Computed values

Task: estimate the GW (G0W0@PBE) result for ordered Ti0.5Zr0.5O2 [R-3m, no. 166].
Answer: theoretical E_gap 2.89 eV
Experimentally, Ti0.5Zr0.5O2 (alloy, Pbcn) has a band gap of 3.65 eV (diffuse reflectance at room temperature).

Q: What does WC give for GeC [Cm]?
A: The DOS within ~0.2 eV of EF is 0.155 states/eV per atom.